DFT results

SrInCuS2Se in Cmcm was studied in SCAN0, where its calculated smallest direct gap equals 2.096 eV.
tetragonal Al3As2P in I-4m2, No. 119 (at the lattice parameters of Ga3PAs2) was studied in evGW0@r2SCAN, where its calculated band gap equals 2.23 eV.
Within DFT (PBEsol), A15 Nb3Pt in Pm-3n, No. 223 is found to have a Poisson's ratio (Hill average) of 0.325, a longitudinal speed of sound in a polycrystal of 5.429 km/s, a transverse speed of sound in a polycrystal of 2.767 km/s and an elastic Debye temperature of 360.1 K.
Within r2SCAN+D3(BJ), orthorhombic GeMo2Nb4Si3 in Amm2, No. 38 is found to have a volume of 15.3 Å³ per atom.
Within WC, tetragonal BiKMg in P4/nmm, No. 129 is found to have a volume of 33.1 Å³ per atom.
Within HSE06 hybrid DFT, orthorhombic Cs2S2Se in Cmc21, No. 36 (under uniaxial strain of -2% in the [001] direction) is found to have a longest distance from S to its first shell of neighbours of 2.214 Å.
monoclinic As2AuBa2Cu in C2/m, No. 12 (under +0.75% shear between [010] and [100]) was studied in DFT (PBEsol), where its calculated band gap equals 0.00 eV.
trigonal AlCo2Sn2 in P-3m1, No. 164 was studied in DFT (PBEsol), where its energy of formation equals -0.25 eV per atom.
LiTaO2 in P3m1 (P3m1 order with 38% unlike pairs) was studied in AM05 (remark: doubtful: it includes the strain energy of another functional's geometry), where its energy of formation equals -2.18 eV per atom.
tetragonal Au4NiPt5 in P4/mmm, No. 123 was studied in r2SCAN meta-GGA, where its net moment equals 0.19 μB per atom.
Within LAK, tetragonal MoNi2Zn in P4/mmm, No. 123 is found to have a density of states within about 0.2 eV of the Fermi level of 0.666 states/eV per atom and a mean Fermi velocity of 3.826 10⁵ m/s.
orthorhombic Pd3S in Cmcm, No. 63 (under uniaxial strain of +3% in the [100] direction) was studied in r2SCAN meta-GGA, where its longest distance from S to its first shell of neighbours equals 2.459 Å and its mean transverse strain equals -1.505 %.
rhombohedral C6H18Cr2N12 in R-3, No. 148 (under uniaxial strain of +1.6% in the [1-100] direction) was studied in rVV10, where its volume equals 10.2 Å³ per atom.
Within HSE06+D3(BJ), rhombohedral Ga4SSeTe2 in R3m, No. 160 is found to have an elastic constant C13 of 14.73 GPa, an elastic constant C33 of 43.78 GPa, an elastic constant C44 of 15.39 GPa and a Poisson's ratio (Hill average) of 0.231.
tetragonal AuLiO4Sr2 in P4/mmm, No. 123 (-1% (001) biaxial strain) was studied in DFT (PBEsol), where its volume equals 13.5 Å³ per atom.
Experimentally, unstrained CoPt (P4/mmm) has a net moment of 1.2 μB/atom. Within DFT-LDA, fct CoPt (under +3.38% shear between [100] and [001]) is found to have a net moment of 1.02 μB per atom.